First-principles data

ilmenite (TiFeO₃) (+4.5% [11̄00]/[0001] shear strain) was studied in GGA-PBEsol, where its computed band gap equals 0.00 eV. Hf₂N₂O (No. 3) was studied in DFT-LDA, where its computed band gap equals 2.00 eV. Ag₂Ni₃P (No. 166) was studied in GGA-PBE, where its computed band gap equals 0.00 eV. HfO₂ (No. 137) was studied in B3LYP, where its computed band gap equals 6.52 eV. In the lab, HfO2 (phase not stated) shows a band gap of 5.5 eV (approximate). Within PBE0@PBE, Al3GaO6 (R3) is found to have a computed band gap of 7.36 eV. When Al3GaO6 (alloy, R-3c) is measured, the band gap is 7.88 eV (film, XPS energy-loss onset). CrTiCN (Cm) (+1.2% shear strain between [001] and [010]) was studied in GGA-PBE, where its computed band gap equals 0.00 eV. HfTa₂MoC₄ (No. 160) (under uniaxial strain of -1.5% in the [11̄00] direction) was studied in WC, where its computed band gap equals 0.00 eV. CdSnO2 (P4mm) was studied in HSE06@PBE, where its computed band gap equals 1.13 eV. VSnS₄ (No. 156) was studied in GGA-PBEsol, where its computed band gap equals 0.00 eV. LaY (No. 187) (at 4 gigapascals) was studied in r²SCAN, where its computed band gap equals 0.00 eV. As measured, LaY (phase not stated) at ambient pressure has a band gap of 0 eV (a metal, no gap). Within GW (G0W0@PBE), SnGe₂SiO₈ (No. 5) is found to have a computed band gap of 5.46 eV. Sr₂PbTiO₆ (No. 123) was studied in DFT-LDA, where its computed band gap equals 0.65 eV. NiCuAl4 (P4/mmm) (on the lattice of PtCuAl4) was studied in GGA-PBE, where its computed band gap equals 0.00 eV. A nanosheet of WSnTe₄ was studied in HSE, where its computed band gap equals 0.00 eV. Cu₂GaAlO₄ (No. 164) (ε_biax = +2.4% in the (0001) plane, all other strains zero) was studied in GGA-PBE, where its computed band gap equals 1.21 eV. Experimentally, unstrained CuAl0.5Ga0.5O2 (alloy, R-3m) has a band gap of 2.84 eV (optical absorption). SiGe₃O₈ (No. 5) was studied in PBE0@PBE, where its computed band gap equals 6.46 eV.